DFT results

| formula | space group | case | expt. | method | remark | result |
|---|---|---|---|---|---|---|
| ZnHgSSe | P3m1 | -4.5% biaxial strain in the (10-10) plane, other dimensions held | - | rVV10+U | - | average electron effective mass 0.06 m0 |
| Ta4Pt5Pd | #123 | uniaxially strained by +3% along [100] | - | HISS+SOC | - | computed bandgap 0.0 eV |
| YSc2In2N5 | #160 | uniaxially strained by +1.5% along [0001] | - | GGA-PBEsol | - | average electron effective mass 0.53 m0 |
| Nb2TiMo | P4/mmm | - | - | GGA-PBEsol | - | V/N 17 Å^3/atom |
| La2Pd4Al3Si | #115 | (100)-plane biaxial strain: +2.4%, cell clamped out of plane | - | optB86b-vdW | doubtful | electronic density of states near the Fermi level (within about 0.2 eV) 0.632 states/eV per atom |
| C11H17NO3 | #1 | uniaxially strained by +1.5% along [001] | - | DD-r²SCANH | - | computed bandgap 7.8 eV |
| InAlWO6 | #163 | (11-20)-plane biaxial strain: +2.4%, cell clamped out of plane | - | r²SCAN | doubtful | hole effective mass (harmonic mean over directions) 2.031 m0 |
| BaTiRuO6 | #149 | - | - | GGA-PBEsol | - | electronic density of states near the Fermi level (within about 0.4 eV) 0.403 states/eV per atom; spin polarisation near the Fermi level 67.54 %; maximum local spin moment 1.285 μB |
| RbCuCrTe2 | #119 | - | - | r²SCAN | - | V/N 29 Å^3/atom |
| Sr2FeCrSe6 | #225 | P = 8 GPa | - | GGA-PBEsol | - | V/N 21 Å^3/atom |
| Cu3TaS3Te | R3m | - | - | MACE-MPA-0 (machine-learned potential) | without LO-TO splitting | maximum zone-center phonon frequency (no LO-TO splitting) 395 1/cm |
| BaPtTeS6 | P312 | - | - | HSE | - | computed E_g^dir 1.554 eV |
| Ta5W4Mo | #123 | +3% uniaxial deformation along [110], cell otherwise fixed | - | TASK | - | electronic density of states near the Fermi level (within about 0.2 eV) 0.677 states/eV per atom |
| CaTa2O6 | #123 | - | CaTa2O6 (phase not stated): band gap = 4.0 eV | MN15 | - | computed bandgap 5.3 eV |
| C15H15N3O2 | #2 | P = 3 GPa | - | vdW-DF2 | - | hole effective mass (harmonic mean over directions) 2.304 m0 |
| Sc6AlSn | P4/mmm | - | - | rev-vdW-DF2 | - | electronic density of states near the Fermi level (within about 0.2 eV) 1.733 states/eV per atom |
| TaW2B4 | #71 | - | - | GGA-PBEsol | without LO-TO splitting | maximum zone-center phonon frequency (no LO-TO splitting) 754 1/cm |
| HgZn5STe3Se2 | #6 | - | - | HSE | - | computed E_g^dir 1.237 eV |
| TiIrRhIn | I-4m2 | - | - | GGA-PBEsol | - | E_f -0.6 eV atom⁻¹ |
| La2Mg6SiGe | #38 | - | - | PET-OMat-S (machine-learned potential) | without LO-TO splitting | maximum zone-center phonon frequency (no LO-TO splitting) 337 1/cm |
| W2TiSiC4 | P3m1 | - | - | OFR2 | - | V/N 12 Å^3/atom |
| cubic BaTiO3 | Pm-3m | at 12 GPa | BaTiO3 (Pm-3m) at ambient pressure: volume = 12.86 Å³/atom (diffraction) | rigid-ion Morse (force field) | - | V/N 12 Å^3/atom |
| ZnGa2S4 | #227 | - | - | TASK | - | hole effective mass (harmonic mean over directions) 0.687 m0 |
| BeZn3Se4 | #215 | - | - | GGA-PBEsol | - | average electron effective mass 0.13 m0 |